First-principles data

DFT-PBE gives L12 Pt3Y a density of 15.98 g/cm³, a cohesive energy of 6.19 eV/atom and a states at Fermi level of 0.80 per eV per atom.
DFT (r2SCAN) gives Cu2Ca3Si2 in R-3m, rhombohedral a formation energy of -0.42 eV/atom.
PBEsol predicts that MgO: MgO with 1 C, 1 O and 3 H added, and 1 Mg removed, in charge state +1, structure 702e6a has an energy from the start of -0.32 eV.
NEVPT2 gives AlWReO8 in Cm an energy of Cr³⁺'s ⁴T2 band of 1.95 eV and an energy of Cr³⁺'s ⁴T1(F) band of 2.95 eV.
DFT (r2SCAN) gives the (10-10) surface of MoB2P4 in P63mc a surface energy of 2.09 J/m2.
r2SCAN+rVV10 gives BeBaPH in P3m1, trigonal a formation energy of -0.83 eV/atom.
r2SCAN+rVV10 predicts that SnTh2Si3 in Imm2, orthorhombic has a formation energy of -0.52 eV/atom.
DFT (r2SCAN) predicts that Cu13Sc2Ba2 in R3m, rhombohedral has a volume of 19.9 Å³/atom.
DFT-PBEsol gives AuNb5Sb2 in P-4m2, tetragonal a formation energy of -0.14 eV/atom.
vdW-DF3-opt2 gives TiP2S6 in Fdd2, orthorhombic a magnetic moment of 0.00 μB/atom.
PBE-D4 predicts that Mg(pyrazine)2TiF6 at +1% strain has a free diameter at the neck of 3.59 Å, a binding of CO2 of 46.4 kJ/mol, a binding of C2H2 of 50.0 kJ/mol and a binding of Xe of 31.6 kJ/mol.
DFT (r2SCAN) predicts that chalcopyrite silver indium sulfide has an energy of the cheapest swap of two unlike atoms of 1.24 eV.
DFT (r2SCAN) gives L21 SnMnPd2 a magnetic moment of 1.09 μB/atom. Experiment gives it a saturation moment per atom of 1.058 μB (saturation magnetisation).
DFT (r2SCAN) predicts that Ni2YGe2 in I4/mmm, tetragonal has a theoretical band gap of 0.00 eV.
BEEF-vdW gives CdPd2Y2 in P4/mbm, tetragonal a volume of 22.8 Å³/atom.
DFT (r2SCAN) predicts that enargite Cu3AsS4 has a magnetic moment of 0.00 μB/atom.